Computed values

Q: What does HSE06 give for rhombohedral Ga₂Al₃P₂Sb₃ in R3m (at p = 6 GPa) (remark: without LO-TO splitting)?
A: The ω_max(Γ) is 414 cm^-1.

Q: What does r2SCAN give for trigonal In₂SnSTe₂ in P3m1?
A: The density of electronic states g(E) within roughly 0.2 eV on either side of the Fermi level is 0.257 states/eV per atom.

Task: estimate the N12 result for cubic Ca₂AlVO₆ in Fm-3m.
Answer: Poisson's ratio (Voigt–Reuss–Hill average) 0.252, polycrystalline longitudinal sound velocity 9.149 km s⁻¹, aggregate shear-wave velocity V_S 5.266 km s⁻¹ and elastic-constant Debye temperature T_D 804.3 K

Q: What does DD-r2SCANH give for monoclinic Bi₂OS₂ in C2/m?
A: The calculated band-gap energy is 2.23 eV.
Experiment gives Bi2OS2 (P4/nmm) an optical gap of 0.99 eV (from a Tauc plot that assumes a direct transition, at an unstated temperature, by diffuse reflectance, on a powder).

Task: estimate the GW (G0W0@r2SCAN) result for monoclinic MgCdHgZnS₄ in Pm.
Answer: calculated band-gap energy 2.40 eV

Task: estimate the r2SCAN result for hexagonal ZrCdCu in P-6m2.
Answer: density of electronic states g(E) within roughly 0.2 eV on either side of the Fermi level 0.555 states/eV per atom, average Fermi velocity 4.490 10⁵ m/s, Drude ħω_p (rms average over x, y and z) 4.529 eV, in-plane Drude plasma frequency 2.703 eV, ħω_p,c 6.851 eV and bulk resistivity × MFP, directional mean 12.72 10⁻¹⁶ Ω m²

Q: What does SCAN give for zinc-blende ZnSe in F-43m (+1% uniaxial strain along [110])?
A: The strain energy per atom is 0.386 meV/atom and the σ (uniaxial, tension positive) is 0.801 GPa.

Task: estimate the PBEsol+DMFT result for cubic TiCrNiAl in F-43m (+2.4% axial strain in the [001] direction).
Answer: largest lasting magnetic moment of any d shell in the paramagnetic regime 2.346 μB and largest instantaneous d-shell moment m_inst 2.880 μB

Q: What does r2SCAN50 give for orthorhombic Bi₂Se₅ in Fdd2?
A: The calculated band-gap energy is 2.93 eV.

Q: What does HSE06 give for trigonal BaHfV₂O₈ in P-3m1 (remark: without LO-TO splitting)?
A: The ω_max(Γ) is 1007 cm^-1.

Task: estimate the rVV10 result for rhombohedral BaAs₂O₄ in R-3m.
Answer: E_f -1.66 eV atom⁻¹

Q: What does r2SCAN+SOC give for tetragonal BaPdInZn₂ in I4mm?
A: The atomic volume is 23.5 Å3/atom.

Q: What does PBEsol give for VMoP2 in P-3m1?
A: The bulk resistivity × MFP, directional mean is 13.55 10⁻¹⁶ Ω m², the in-plane ρ_0 × λ (⊥ c) is 16.80 10⁻¹⁶ Ω m², the (ρλ)_c is 9.775 10⁻¹⁶ Ω m², the Poisson's ratio (Voigt–Reuss–Hill average) is 0.211, the polycrystalline longitudinal sound velocity is 8.061 km s⁻¹ and the aggregate shear-wave velocity V_S is 4.876 km s⁻¹.

Q: What does r2SCAN+SOC give for WV2N in C2/m?
A: The calculated band-gap energy is 0.00 eV.

Q: What does PET-OMat-S (machine-learned potential) give for NbMo3 in Fm-3m (remark: without LO-TO splitting)?
A: The ω_max(Γ) is 238 cm^-1.

Q: What does PBEsol give for tetragonal Pt₂CoAl₃ in P4/mmm?
A: The lowest zone-center optical phonon frequency (negative if imaginary) is 52.39 cm^-1.